Computed values

wurtzite AlN (space group P63mc) by DFT (r2SCAN) -> lattice thermal conductivity along the a axis at 300 K from the Boltzmann transport equation with r2SCAN 349.62 W/(m K), κ_lat,b (300 K, BTE, r2SCAN) 349.62 W/(m K), c-axis lattice thermal conductivity at 300 K from the Boltzmann transport equation with r2SCAN 311.57 W/(m K), phonon mean free path at 50% cumulative lattice thermal conductivity at 300 K (BTE, r2SCAN) 273.1 nm, average lattice thermal conductivity κ_L at 300 K without isotope scattering (Boltzmann transport equation, r2SCAN) 337.26 W/(m K), τ_4ph⁻¹/τ_tot⁻¹ for heat-carrying modes (r2SCAN-BTE, T = 300 K) 2.1 % [experiment: thermal conductivity = 260 W/(m K) (substrate ceramic), thermal conductivity = 170 W/(m K) (packaging ceramic)]
SrCu2O2 (space group #141) by DD-RSH-CAM with spin-orbit coupling -> theoretical electronic band gap 4.10 eV [experiment: band gap = 3.3 eV (298 K)]
Zn3BeTe4 (space group P-43m) by hybrid DFT (HSE06) -> magnetic moment 0.00 μB per atom
Cs3MnF7 (space group #127) by hybrid DFT (HSE06) (remark: the magnetic order is undecided) -> magnetic moment 0.27 μB per atom
ilmenite-type MgSnO3 (space group R-3), wavelength: 213, thickness: 1200, diameter: 40, bias: 3, gap: G0W0, bands: semilocal by a photodiode's simulation (drift-diffusion, with G0W0's gap and AMSET on r2SCAN's bands) -> photodiode cut-off frequency 20.07 GHz, QE at 213 nm 100 %, bandwidth-efficiency product (BEP) 20.07 GHz, saturation photocurrent density 3183.2 A/cm²
SiBr2Cl (space group C2/m) by hybrid DFT (HSE06) -> theoretical electronic band gap 5.52 eV
Li2TaN2F (space group #59) by hybrid DFT (HSE06) -> theoretical electronic band gap 2.66 eV
fluorite-type PtGa2 (space group #225) by DFT (r2SCAN) -> atomic volume 17.4 Å³ per atom [experiment: volume = 17.21 Å³/atom (diffraction)]
Zn2GeS4 (space group I-42m) by HSEsol -> magnetic moment 0.00 μB per atom
Si2BP (space group #122) by AMSET without the carriers' screening of phonons (r2SCAN's bands fitted to HSE06's, with spin-orbit coupling) -> AMSET hole drift mobility at T = 600 K 241 cm² V⁻¹ s⁻¹, AMSET-calculated p-type power factor maximized over carrier concentration at 600 K 62.5 μW/(cm K²), Seebeck coefficient calculated with AMSET at 600 K and a hole concentration of 10¹⁹ cm⁻³ 399 μV K⁻¹, p-type zT_max at 600 K for an assumed κ_lat 1.51, AMSET-calculated p-type mobility at 600 K along the axis with the second-highest mobility 252 cm² V⁻¹ s⁻¹, hole POP scattering rate at 600 K (undoped crystal) 13.3 per ps
Sc4ZrN5 (space group #71) by isotropic Eliashberg theory in r2SCAN -> isotropic Eliashberg T_c (r2SCAN) 0.0 K
CsHgIn6 (space group #123) by DFT (r2SCAN) -> G-modulus 17 GPa, Young modulus 44 GPa
Rb2TiTeO6 (space group #225) by hybrid DFT (HSE06) -> theoretical direct band gap 2.75 eV, theoretical SOC-corrected band gap 2.71 eV
Nb2Ni3Ga (space group P63/mmc) by DFT (r2SCAN) -> G-modulus 94 GPa, Young modulus 244 GPa
AuIn (space group #194) by DFT (r2SCAN) -> density 11.59 g/cc, decomposition energy (negative if stable) -20 meV/atom, cohesive energy E_c 3.19 eV/atom, N(E_F) 0.41 per eV per atom
ScTaGe (space group P4/nmm) by r2SCAN+rVV10 -> intermediate principal plasma energy normalized to the largest 1, solar absorptance of a flat surface 48 %, visible light transmission (VLT) at 10 nm film thickness 23 %, plasmonic quality factor −ε_1/ε_2 at 633 nm 0.00, R(633 nm) 53 %, difference in %R between polarizations (λ = 633 nm) 6 points